* SrSc2F8 (space group I-42m): r2SCAN B0 76 GPa
* Li24Mn7Cr5O36 (space group P1, No. 1): r²SCAN+U density 3.86 g/cm³, formation energy with respect to competing phases 11 meV atom⁻¹
* ZnRu2O6 (space group P321): r2SCAN formation enthalpy -1.15 eV/atom
* SrMg2Sb2 (space group P-3m1), (10-12) surface: r2SCAN surface formation energy 0.62 J m⁻²
* Gd2CoOs3Ge4 (space group P-4m2, No. 115): r2SCAN formation enthalpy -0.44 eV/atom
* SbAs3Te6 (space group P21/m): diffusion Monte Carlo on cohesion (with LDA's fixed nodes, against r²SCAN+rVV10) DMC correction to the cohesive energy -0.20 eV/atom
* Mo2GaC MAX phase: PBEsol+DMFT at 600 K with a fixed double counting DMFT magnetic-ion character of the band-edge states (lesser of the two edge values, 0 if there is no gap or a broad band defines it) 0.00 %
* Ti3SiO (space group Cmcm, No. 63): the RPA on the volume (on r²SCAN's orbitals) RPA equilibrium volume 13.09 Å^3/atom
* LiClO4 (lithium perchlorate) (space group Pnma, No. 62): r2SCAN density 2.50 g/cm³, formation energy with respect to competing phases 64 meV atom⁻¹, cohesive energy per atom 3.02 eV/atom; vs experiment: density = 2.428 g/cm³ (orthorhombic)
* CoScTe (space group F-43m), (111) surface, no spin: r2SCAN (remark: may be polar) surface formation energy 1.41 J m⁻²
* Hf2ZrO (space group Cc, No. 9): r2SCAN average volume per atom 17.4 Å^3/atom
* HoNiAl2 (space group Cmcm): r2SCAN (remark: 4f moments left out) total magnetic moment per atom 0.00 μB/atom
* BaCa2As2 (space group P-3m1, No. 164): HSE06 calculated bandgap 2.04 eV
* TlSeS (space group C2/c, No. 15), (1 0 0) facet: r²SCAN+rVV10 surface formation energy 0.21 J m⁻²
* ordered Mg0.5Hg0.5Te (space group Pmn21, No. 31): r²SCAN+rVV10 total magnetic moment per atom 0.00 μB/atom
* ZrV3O9 (space group P21, No. 4): r²SCAN+U (remark: the magnetic order is undecided) total magnetic moment per atom 0.08 μB/atom
* NiSbAs (space group P213, No. 198): r2SCAN average volume per atom 18.1 Å^3/atom
* LiWO3 (space group R3c): r2SCAN calculated bandgap 0.00 eV
* Ca5Ac2 (space group I4/mmm, No. 139): r2SCAN B0 19 GPa
* TlScS2 (space group P63/mmc), (0001) surface: r2SCAN IP 4.30 eV
* LaPt6Ga4 (space group P-6m2, No. 187): the RPA on formation and cohesion (on r²SCAN's orbitals) ΔEf^RPA -0.836 eV/atom
* AgCuCdSiS4 (space group Pc, No. 7): HSE06+D3 total magnetic moment per atom 0.00 μB/atom
* zinc-blende cobalt(II) oxide: r2SCAN formation enthalpy -1.13 eV/atom; vs experiment: CoO (cubic, Fm-3m): formation enthalpy = -239.3 kJ/mol (298 K)
* α-copper(II) iodate: r²SCAN+U+rVV10 total magnetic moment per atom 0.00 μB/atom
* SrZr(BO3)2 (space group R-3, No. 148): HSE06 calculated direct band gap 6.49 eV
* Na2MgGeTe4 (space group I-4): r2SCAN density 3.85 g/cm³, formation energy with respect to competing phases 48 meV atom⁻¹, cohesive energy per atom 2.82 eV/atom
* MoSeS (molybdenum sulfide selenide) (space group P-3m1, No. 164), (0001) facet: r²SCAN+rVV10 IP 4.86 eV
* β-lithium gallate: G₀W₀@r²SCAN smallest direct quasiparticle gap from G0W0 on top of r2SCAN 6.20 eV, Eg,dir − Eg (G0W0 on r2SCAN) 0.00 eV; vs experiment: band gap = 5.2 eV
* chalcophanite (ZnMn3O7·3H2O): r²SCAN+U+rVV10 average volume per atom 8.3 Å^3/atom; vs experiment: volume = 8.52 Å³/atom (diffraction)
* Mg(NH3)2Cl2 (magnesium chloride diammoniate) (space group Imma, No. 74): HSE06 calculated direct band gap 6.41 eV
* BaY2NiO5 (space group Immm): r²SCAN+U formation enthalpy -3.13 eV/atom
* Fe3Ni2 (space group P4/mmm): PBEsol+DMFT at 600 K with a fixed double counting, paramagnetic paramagnetic DMFT band gap 0.0 eV, maximum DMFT instantaneous local moment √⟨m_z²⟩ 2.56 μ_B, long-lived local magnetic moment (DMFT) 2.17 μ_B